Calculated properties

| compound | space group | case | theory | remark | result | experimental value |
|---|---|---|---|---|---|---|
| HfZr5N4 | #12 | - | the RPA on the bulk modulus (on r2SCAN's orbitals) | - | random phase approximation (RPA) bulk modulus B 200 GPa | - |
| KSrCeSbO6 | #216 | - | DFT-r2SCAN | - | total magnetic moment per atom 0.0 μB per atom | - |
| Ti3NiO | Cmcm | - | DFT-r2SCAN | - | total magnetic moment per atom 0.0 μB per atom | - |
| zinc-blende BP | - | - | G0W0 with the Wannier-Mott model (from r2SCAN) | with the binding by the Wannier-Mott model | lowest G₀W₀-BSE excitation energy at Q = 0 4.49 eV | - |
| Mn3Nb6O11 | #164 | (0001) slab | DFT-r2SCAN | may be polar | γ_surf 1.2 J/m2 | - |
| AgCdInPo3 | #8 | - | r2SCAN+rVV10 | - | E_f -0.2 eV per atom | - |
| Sc2OsAu | #225 | (311) slab | DFT-r2SCAN | - | work function Φ 3.5 eV | - |
| CeCrGe3 | P63/mmc | - | DFT-r2SCAN | - | E_f -0.5 eV per atom | - |
| KLiFe2Si4O12 | C2 | - | r2SCAN+U | - | mass per unit volume 3.48 g/cm^3; energy above the convex hull of competing phases 38 meV/atom | - |
| LiMgAl2 | #225 | - | DFT-r2SCAN | - | total magnetic moment per atom 0.0 μB per atom | - |
| Li6Ti2O7 | C2/c | - | G₀W₀@r2SCAN, before the exciton | - | theoretical QP gap E_g (G₀W₀, no e–h interaction) 5.42 eV | - |
| Nb3Te2 | #139 | - | r2SCAN with the coupling to phonons | - | r2SCAN Sommerfeld coefficient 8.50 mJ/(mol K²) | - |
| Ba(C6H4O2N)(NO3) | #2 | (130) slab | r2SCAN+rVV10 | - | γ_surf 0.3 J/m2 | - |
| Sc2ZrN3 | #71 | - | DFT-r2SCAN | - | shear modulus 176 GPa; Young's modulus (Y) 421 GPa | - |
| Ba2TiOF6 | #9 | - | DFT-r2SCAN | - | V/N 16 Å³ per atom | volume = 15.49 Å³/atom (diffraction) |
| Mg2V2O7 | #12 | (20-1) slab | DFT-r2SCAN | - | γ_surf 0.8 J/m2 | - |
| BeCdSn2As4 | #82 | - | DFT-r2SCAN | - | E_f -0.2 eV per atom | - |
| KIrO3 | #221 | - | DFT-r2SCAN | - | bulk modulus K 180 GPa | - |
| RbNaO | #129 | - | DFT-r2SCAN | - | E_f -1.2 eV per atom | - |
| ScTi2Al5 | I4/mmm | (114) surface | DFT-r2SCAN | - | work function Φ 4.2 eV | - |
| Li4Sr3Si2N6 | C2/m | - | AFQMC on cohesion (with the RPA's size correction) | - | auxiliary-field QMC cohesive energy E_coh 4.411 eV per atom; correlation fraction of the cohesive energy (E_coh^corr/E_coh) 43 % | - |
| Pt2V8O15 | #15 | - | DFT-r2SCAN | - | largest atomic magnetic moment 1.42 μ_B; volume magnetization μ_0M 0.62 T; energy change from FM to the most stable non-FM ordering 4 meV per magnetic atom | - |
| Cu2CdSiTe2Se2 | #5 | - | DFT-HSE06 | - | theoretical E_gap 1.3 eV | - |
| Ca2AsF | #59 | - | DFT-r2SCAN | - | V/N 22 Å³ per atom | - |
| ZrNb2C2 | R-3m | - | DFT-PBEsol | - | V/N 13 Å³ per atom | - |
| BaCd2(PO4)2 | #148 | - | DFT-r2SCAN | - | shear modulus 35 GPa; Young's modulus (Y) 90 GPa | - |
| Ca3La(CN2)2F5 | #8 | - | DD-RSH-CAM with spin-orbit coupling | - | theoretical energy by which the lowest direct gap exceeds the band gap with the DD-RSH-CAM functional 0.27 eV | - |
| Cr6O11 | #2 | - | r2SCAN+U | - | total magnetic moment per atom 0.8 μB per atom | - |
| Fe8Pt | #139 | (107) slab | DFT-r2SCAN | - | γ_surf 2.4 J/m2 | - |
| TiSe | #62 | - | r2SCAN+rVV10 | - | E_f -1.3 eV per atom | TiSe (phase not stated): formation enthalpy = -222 kJ/mol (298.15 K, provisional value, uncertainty 42 kJ/mol, phase homogeneity range uncertain, calorimetry) |
| CaRu2As2 | #139 | - | r2SCAN+rVV10 | - | mass per unit volume 7.29 g/cm^3; energy above the convex hull of competing phases -73 meV/atom; cohesive energy per atom 5.08 eV per atom; density of states at the Fermi level 0.27 per eV per atom | - |
| FeCo | #123 | NSP calculation | DFT-r2SCAN | - | mass per unit volume 9.61 g/cm^3; cohesive energy per atom 4.08 eV per atom; density of states at the Fermi level 1.56 per eV per atom | FeCo (phase not stated): density = 8.3 g/cm³ (Permendur, nominal 50% Co) |